Within optB86b-vdW, TlAgSe (P21/m) is found to have a V/N of 26 Å3/atom. Experiment gives TlAgSe (Pnma) a volume of 25.11 Å³/atom (diffraction).
BaAu2SnSe4 (I222, no. 23) was studied in r2SCAN meta-GGA, where its V/N equals 30 Å3/atom.
Ba3Ca3TlBi2 (P-62m, no. 189) was studied in r2SCAN+rVV10, where its V/N equals 38 Å3/atom.
CrSeCl (P3m1, no. 156) was studied in r2SCAN+rVV10, where its V/N equals 21 Å3/atom.
Within r2SCAN+rVV10, KO3 (I4/mcm) is found to have a shear modulus of 12 GPa and an E-modulus of 32 GPa.
Rb2NbSCl5 (Cm, no. 8) was studied in r2SCANh, where its formation enthalpy equals -1.8 eV atom⁻¹.
Within r2SCAN meta-GGA, ScMn2Co3 (R-3m, no. 166) is found to have a maximum atomic magnetic moment μ_max of 3.81 μ_B, a saturation magnetisation μ_0M_s of 1.64 T, a magnitude of the spin polarisation P at the Fermi energy of 38 % and an energetic preference for ferromagnetism over the lowest-lying alternative ordering of 4.6 meV per magnetic atom.
Within r2SCAN meta-GGA, NaRh4As2Te (P4/mmm, no. 123) is found to have a formation enthalpy of -0.5 eV atom⁻¹.
Within r2SCAN meta-GGA, TaMn6Ir6 (Cmmm, no. 65) is found to have a maximum atomic magnetic moment μ_max of 3.76 μ_B, a saturation magnetisation μ_0M_s of 0.00 T, a magnitude of the spin polarisation P at the Fermi energy of 0.0 % and an energetic preference for ferromagnetism over the lowest-lying alternative ordering of -387.7 meV per magnetic atom.
Within r2SCAN meta-GGA, K4SnSb2F14 (P-1) is found to have an electronic contribution to the dielectric constant from r2SCAN of 2.24.
Within r2SCAN+rVV10, K2CuPdCl6 (P21/m, no. 11) is found to have an energetic preference for ferromagnetism over the lowest-lying alternative ordering of -7 meV per magnetic atom.
SrEuNi4P4 (P4/mmm, no. 123) was studied in r2SCAN meta-GGA, where its calculated VBM–CBM gap equals 0.0 eV.